Simulation summary

monoclinic Ba3PbO4 [C2/m]
functional: r2SCAN
pressure coefficient of the band gap dE_g/dP: -15.3 meV/GPa
calculated ∂Eg/∂(ln V): 0.87 eV
calculated direct band gap deformation potential ∂Eg,dir/∂ln V: 1.39 eV
bulk modulus: 57.1 GPa

triclinic RbSb2Se4 [P-1]
functional: r2SCAN+rVV10
pressure coefficient of the band gap dE_g/dP: -73.9 meV/GPa
calculated ∂Eg/∂(ln V): 1.49 eV
bulk modulus: 20.1 GPa

tetragonal Tl2HgGeTe4 [I-42m]
functional: r2SCAN+rVV10
pressure coefficient of the band gap dE_g/dP: -207 meV/GPa
calculated ∂Eg/∂(ln V): 5.62 eV
calculated direct band gap deformation potential ∂Eg,dir/∂ln V: 4.59 eV
bulk modulus: 27.2 GPa

rhombohedral strontium stannate [R-3]
functional: r2SCAN
pressure coefficient of the band gap dE_g/dP: 45.6 meV/GPa
calculated ∂Eg/∂(ln V): -5.48 eV
calculated direct band gap deformation potential ∂Eg,dir/∂ln V: -6.34 eV
bulk modulus: 120 GPa

monoclinic CuGeF6 [P2_1/c]
functional: r2SCAN
pressure coefficient of the band gap dE_g/dP: -13.6 meV/GPa
calculated ∂Eg/∂(ln V): 0.64 eV
relative change in magnetic moment per unit volumetric strain, (dM/M)/(dV/V): 0.01
bulk modulus: 47.2 GPa

SrGe3Se4 [Pm]
functional: r2SCAN+rVV10
pressure coefficient of the band gap dE_g/dP: -30.9 meV/GPa
calculated ∂Eg/∂(ln V): 1.16 eV
calculated direct band gap deformation potential ∂Eg,dir/∂ln V: 1.16 eV
bulk modulus: 37.6 GPa

triclinic C12H10ClIN2 [P-1]
functional: r2SCAN+rVV10
pressure coefficient of the band gap dE_g/dP: 71.2 meV/GPa
calculated ∂Eg/∂(ln V): -0.85 eV
calculated direct band gap deformation potential ∂Eg,dir/∂ln V: -0.91 eV
bulk modulus: 11.9 GPa

orthorhombic CuSc2InS4 [Cmcm]
functional: r2SCAN
pressure coefficient of the band gap dE_g/dP: -82.4 meV/GPa
calculated ∂Eg/∂(ln V): 5.11 eV
calculated direct band gap deformation potential ∂Eg,dir/∂ln V: 4.02 eV
bulk modulus: 62.0 GPa

AgZr2F11 [Ibam]
functional: r2SCAN
pressure coefficient of the band gap dE_g/dP: 40.5 meV/GPa
calculated ∂Eg/∂(ln V): -1.72 eV
calculated direct band gap deformation potential ∂Eg,dir/∂ln V: -1.69 eV
bulk modulus: 42.6 GPa

orthorhombic BaSrMgAsP [Cmc2_1]
functional: r2SCAN+rVV10
pressure coefficient of the band gap dE_g/dP: -58.6 meV/GPa
calculated ∂Eg/∂(ln V): 2.45 eV
calculated direct band gap deformation potential ∂Eg,dir/∂ln V: 2.04 eV
bulk modulus: 41.8 GPa

Mg3Se2S [Cc]
functional: r2SCAN+rVV10
pressure coefficient of the band gap dE_g/dP: 90.0 meV/GPa
calculated ∂Eg/∂(ln V): -4.87 eV
calculated direct band gap deformation potential ∂Eg,dir/∂ln V: -4.87 eV
bulk modulus: 54.1 GPa

triclinic Pb8Fe3F24 [P-1]
functional: r2SCAN+U
pressure coefficient of the band gap dE_g/dP: -17.7 meV/GPa
calculated ∂Eg/∂(ln V): 0.87 eV
relative change in magnetic moment per unit volumetric strain, (dM/M)/(dV/V): 0.03
bulk modulus: 48.8 GPa

monoclinic BiZnFeO5 [P2_1/c]
functional: r2SCAN+U
pressure coefficient of the band gap dE_g/dP: 24.4 meV/GPa
calculated ∂Eg/∂(ln V): -2.52 eV
calculated direct band gap deformation potential ∂Eg,dir/∂ln V: -2.47 eV
relative change in magnetic moment per unit volumetric strain, (dM/M)/(dV/V): 0.02
bulk modulus: 103 GPa

triclinic C16H16N2O10Zn [P1]
functional: r2SCAN+rVV10
pressure coefficient of the band gap dE_g/dP: 19.5 meV/GPa
calculated ∂Eg/∂(ln V): -0.41 eV
calculated direct band gap deformation potential ∂Eg,dir/∂ln V: -0.49 eV
bulk modulus: 21.1 GPa

triclinic NaCuZr2F11 [P-1]
functional: r2SCAN
pressure coefficient of the band gap dE_g/dP: -38.6 meV/GPa
calculated ∂Eg/∂(ln V): 1.34 eV
relative change in magnetic moment per unit volumetric strain, (dM/M)/(dV/V): -0.02
bulk modulus: 34.8 GPa

trigonal YAgSe2 [P3m1]
functional: r2SCAN+rVV10
pressure coefficient of the band gap dE_g/dP: -40.8 meV/GPa
calculated ∂Eg/∂(ln V): 2.46 eV
calculated direct band gap deformation potential ∂Eg,dir/∂ln V: -1.89 eV
bulk modulus: 60.3 GPa

orthorhombic Sn3SbF9 [Pbcm]
functional: r2SCAN
pressure coefficient of the band gap dE_g/dP: -178 meV/GPa
calculated ∂Eg/∂(ln V): 2.87 eV
calculated direct band gap deformation potential ∂Eg,dir/∂ln V: 2.87 eV
bulk modulus: 16.1 GPa

triclinic Bi3SbO7 [P-1]
functional: r2SCAN
pressure coefficient of the band gap dE_g/dP: -16.2 meV/GPa
calculated ∂Eg/∂(ln V): 1.23 eV
bulk modulus: 76.0 GPa

triclinic Eu2(C2O4)(HPO3)2·4H2O [P-1]
functional: r2SCAN
pressure coefficient of the band gap dE_g/dP: 46.5 meV/GPa
calculated ∂Eg/∂(ln V): -1.64 eV
calculated direct band gap deformation potential ∂Eg,dir/∂ln V: -1.64 eV
relative change in magnetic moment per unit volumetric strain, (dM/M)/(dV/V): 0.09
bulk modulus: 35.2 GPa

monoclinic digallium pentatelluride [Cc]
functional: r2SCAN+rVV10
pressure coefficient of the band gap dE_g/dP: -39.6 meV/GPa
calculated ∂Eg/∂(ln V): 0.74 eV
bulk modulus: 18.6 GPa

monoclinic Sr2BN2I [P2_1/m]
functional: r2SCAN
pressure coefficient of the band gap dE_g/dP: 84.8 meV/GPa
calculated ∂Eg/∂(ln V): -3.04 eV
calculated direct band gap deformation potential ∂Eg,dir/∂ln V: -3.55 eV
bulk modulus: 35.8 GPa

cubic NbIrZn2 [F-43m]
functional: r2SCAN
pressure coefficient of the band gap dE_g/dP: 6.5 meV/GPa
calculated ∂Eg/∂(ln V): -1.28 eV
calculated direct band gap deformation potential ∂Eg,dir/∂ln V: -2.23 eV
bulk modulus: 197 GPa

α-NaFeO2-type KBiSe2
functional: r2SCAN+rVV10
pressure coefficient of the band gap dE_g/dP: 41.5 meV/GPa
calculated ∂Eg/∂(ln V): -1.59 eV
calculated direct band gap deformation potential ∂Eg,dir/∂ln V: -0.28 eV
bulk modulus: 38.3 GPa

CaCoP2O7 [P-1]
functional: r2SCAN+U
pressure coefficient of the band gap dE_g/dP: -7.4 meV/GPa
calculated ∂Eg/∂(ln V): 0.54 eV
calculated direct band gap deformation potential ∂Eg,dir/∂ln V: 0.43 eV
relative change in magnetic moment per unit volumetric strain, (dM/M)/(dV/V): 0.00
bulk modulus: 72.2 GPa

rhombohedral Mn2GaCr3O8 [R-3m]
functional: r2SCAN+U
pressure coefficient of the band gap dE_g/dP: -2.5 meV/GPa
calculated ∂Eg/∂(ln V): 0.47 eV
calculated direct band gap deformation potential ∂Eg,dir/∂ln V: -1.36 eV
relative change in magnetic moment per unit volumetric strain, (dM/M)/(dV/V): 0.21
bulk modulus: 187 GPa

orthorhombic Pr2SnS5 [Pbam]
functional: r2SCAN
remark: 4f levels left out
pressure coefficient of the band gap dE_g/dP: 6.1 meV/GPa
calculated ∂Eg/∂(ln V): -0.42 eV
calculated direct band gap deformation potential ∂Eg,dir/∂ln V: -1.91 eV
bulk modulus: 69.7 GPa

monoclinic RbH2PO4·H2O [P2_1/c]
functional: r2SCAN
pressure coefficient of the band gap dE_g/dP: 154 meV/GPa
calculated ∂Eg/∂(ln V): -3.15 eV
calculated direct band gap deformation potential ∂Eg,dir/∂ln V: -3.53 eV
bulk modulus: 20.4 GPa

zircon-type YAsO4 [I41/amd]
functional: r2SCAN
pressure coefficient of the band gap dE_g/dP: 40.9 meV/GPa
calculated ∂Eg/∂(ln V): -5.59 eV
calculated direct band gap deformation potential ∂Eg,dir/∂ln V: -5.59 eV
bulk modulus: 137 GPa
experiment: bulk modulus = 142 GPa (zircon, powder, 300 K, high-pressure XRD)

C8H22Br2Si3 [C2/c]
functional: r2SCAN+rVV10
pressure coefficient of the band gap dE_g/dP: -8.0 meV/GPa
calculated ∂Eg/∂(ln V): 0.07 eV
calculated direct band gap deformation potential ∂Eg,dir/∂ln V: -0.01 eV
bulk modulus: 8.6 GPa

monoclinic SrCoTeO6 [C2]
functional: r2SCAN+U
pressure coefficient of the band gap dE_g/dP: -9.3 meV/GPa
calculated ∂Eg/∂(ln V): 0.95 eV
calculated direct band gap deformation potential ∂Eg,dir/∂ln V: 0.95 eV
relative change in magnetic moment per unit volumetric strain, (dM/M)/(dV/V): 0.76
bulk modulus: 102 GPa

trigonal SrMoSbO6 [P-31c]
functional: r2SCAN+U
pressure coefficient of the band gap dE_g/dP: -1.2 meV/GPa
calculated ∂Eg/∂(ln V): 0.10 eV
calculated direct band gap deformation potential ∂Eg,dir/∂ln V: 0.06 eV
relative change in magnetic moment per unit volumetric strain, (dM/M)/(dV/V): 0.13
bulk modulus: 83.2 GPa

scheelite-type LiBiF4
functional: r2SCAN
pressure coefficient of the band gap dE_g/dP: 15.0 meV/GPa
calculated ∂Eg/∂(ln V): -1.16 eV
calculated direct band gap deformation potential ∂Eg,dir/∂ln V: -0.83 eV
bulk modulus: 77.3 GPa